DFT results

DFT (PBEsol) gives tetragonal Bi<sub>2</sub>Eu<sub>2</sub>Yb<sub>2</sub>O [No. 139] (+3% biaxial strain parallel to (001)) (remark: doubtful: the average over energy may be far from the value at the Fermi level itself, and can even change the other way) a density of states within about 0.2 eV of the Fermi level of 1.177 states/eV per atom.
GW (G0W0@r²SCAN) predicts that Ti4PtS10 [C2/m] has a theoretical smallest direct gap of 1.095 eV.
EAM (force field) gives monoclinic NiPd<sub>6</sub> [No. 12] a lowest optical phonon at the zone centre (negative if imaginary) of 92.95 cm⁻¹.
r2SCAN meta-GGA gives cubic RuLaSrBaO<sub>6</sub> [No. 216] (remark: not the ground state) a largest spin moment on one atom of 1.821 μB.
PET-OMAD-S+D3(BJ) (machine-learned potential) gives rhombohedral CB<sub>4</sub>Cl<sub>6</sub>O [No. 160] a volume of 20.6 Å³ per atom. As measured, it has a volume of 22.69 Å³/atom (292 K, diffraction).
MACE-MPA-0 (machine-learned potential) predicts that cubic NiFeTaTi [No. 216] has a formation energy of -0.22 eV per atom.
GAM gives trigonal Sc<sub>5</sub>SbS<sub>4</sub>Te<sub>5</sub> [No. 156] (remark: doubtful: it includes the strain energy of another functional's geometry) a formation energy of -0.84 eV per atom.
r²SCAN+D3(BJ) predicts that C4H10N4O2 [P-1] (at 1 GPa) has a volume of 7.6 Å³ per atom. When C4H10N4O2 (P-1) at ambient pressure is measured, the volume is 8.77 Å³/atom (295 K, diffraction).
MS-B86bl gives orthorhombic ZnHgMgTe<sub>3</sub> [No. 44] a theoretical band gap of 0.86 eV.
PET-OMat-S (machine-learned potential) gives rhombohedral Ti<sub>3</sub>La<sub>4</sub>O<sub>12</sub> [No. 148] (+1.6% biaxial strain parallel to (0001)) an energy relative to the unstrained cell of 6.343 meV/atom and a mean in-plane stress, positive in tension of 4.985 GPa.
r2SCAN meta-GGA predicts that orthorhombic BiCuO<sub>2</sub> [No. 28] has a lattice constant a of 4.762 Å, a lattice constant b of 6.537 Å, a density of 7.627 g/cm³ and a mean distance to the nearest neighbour of 1.970 Å.
DFT-LDA predicts that monoclinic KCsO<sub>2</sub> [No. 15] has an electron effective mass of 0.85 electron masses.
TPSSh predicts that triclinic MnGe<sub>2</sub>O<sub>5</sub> [No. 2] (remark: not the ground state) has a magnetic moment of 0.62 μB per atom.
PET-OMat-S (machine-learned potential) predicts that BaNiCu2 [R-3m] has an elastic constant C44 of 8.44 GPa and a Poisson's ratio (Hill average) of 0.337.
r2SCAN meta-GGA gives rhombohedral InLu<sub>3</sub>O<sub>6</sub> [No. 148] a formation energy of -3.37 eV per atom.
r2SCAN meta-GGA predicts that rhombohedral Be<sub>2</sub>BO<sub>3</sub>H [No. 167] (-1.5% biaxial strain parallel to (0001)) has a theoretical band gap of 6.78 eV.
BEEF-vdW gives monoclinic TaHf<sub>2</sub>ScC<sub>4</sub> [No. 10] a density of states within about 0.2 eV of the Fermi level of 0.153 states/eV per atom.
DFT-LDA predicts that FeIr4In3 [P4/mmm] (+1.2% biaxial strain in the (001) plane) (remark: doubtful) has a magnetocrystalline anisotropy (positive for an easy axis) of 0.487 meV/atom and a magnetocrystalline anisotropy per volume (positive for an easy axis) of 5.049 MJ/m³.
PET-MAD-S 1.6 (machine-learned potential) predicts that tetragonal BiCuAu<sub>2</sub> [No. 123] has an elastic constant C44 of 23.11 GPa, a Poisson's ratio (Hill average) of 0.417, a longitudinal speed of sound in a polycrystal of 3.057 km/s, a transverse speed of sound in a polycrystal of 1.155 km/s and an elastic Debye temperature of 145.7 K.
rVV10 predicts that tetragonal PdFeSb [No. 129] has a transverse speed of sound in a polycrystal of 1.666 km/s and an elastic Debye temperature of 215.6 K.
rev-vdW-DF2 predicts that cubic SnZr<sub>5</sub>N<sub>8</sub> [No. 216] has a volume of 13.6 Å³ per atom.
HSE06 hybrid DFT predicts that rhombohedral Ru<sub>2</sub>Ge<sub>3</sub> [No. 167] (-0.5% biaxial strain parallel to (10-10)) has a theoretical band gap of 0.87 eV. In the lab, unstrained Ru2Ge3 (tetragonal (high-temperature), P-4c2) shows a band gap of 0.34 eV (high-temperature phase, from resistivity, resistivity vs temperature).
r2SCAN meta-GGA predicts that orthorhombic MgPb<sub>3</sub>S<sub>4</sub> [No. 25] has a theoretical band gap of 0.79 eV.
r2SCAN meta-GGA predicts that tetragonal Pb<sub>4</sub>FeS<sub>2</sub>Te<sub>3</sub> [No. 107] has a magnetic moment of 0.40 μB per atom.
SevenNet-0 (machine-learned potential) gives monoclinic Sn<sub>2</sub>CrTi<sub>5</sub>O [No. 8] (remark: doubtful: it relaxed to a cell whose proportions differ from the given one's by over 8%) a volume of 15.8 Å³ per atom.
r²SCAN+D3(BJ) predicts that tetragonal SeO<sub>2</sub> [No. 141] has a volume of 12.8 Å³ per atom. In the lab, SeO2 (P42/mbc) shows a volume of 14.65 Å³/atom (173 K, diffraction).
PET-OMat-S (machine-learned potential) predicts that tetragonal Al<sub>4</sub>Ga<sub>3</sub>PdCa<sub>2</sub> [No. 115] has a bulk modulus of 61 GPa.
DFT (PBEsol) gives tetragonal SnZnCu<sub>2</sub>S<sub>4</sub> [No. 82] (+1.6% biaxial strain parallel to (110)) an energy relative to the unstrained cell of 4.039 meV/atom and a mean in-plane stress, positive in tension of 2.148 GPa.
DFT (PBEsol) predicts that orthorhombic Ni<sub>3</sub>GeS<sub>4</sub> [No. 25] has a density of states within about 0.2 eV of the Fermi level of 0.728 states/eV per atom, a shear modulus (Hill average) of 23.96 GPa, a Young's modulus (Hill average) of 66.54 GPa, a Poisson's ratio (Hill average) of 0.389, a longitudinal speed of sound in a polycrystal of 5.242 km/s and a transverse speed of sound in a polycrystal of 2.236 km/s.
GW (G0W0@PBE) predicts that BN [F-43m] (+2% biaxial strain in the (111) plane) has a theoretical band gap of 5.99 eV. Measurements on unstrained BN (cubic, F-43m) find a band gap of 6.1 eV.
r2SCAN meta-GGA predicts that orthorhombic NbHf<sub>2</sub>B<sub>4</sub> [No. 71] (remark: doubtful: two programs disagree under PBEsol) has an extinction coefficient at 589 nm of 3.110.
SOGGA predicts that Ta3V7FeAl [P3m1] has a density of states within about 0.4 eV of the Fermi level of 0.989 states/eV per atom.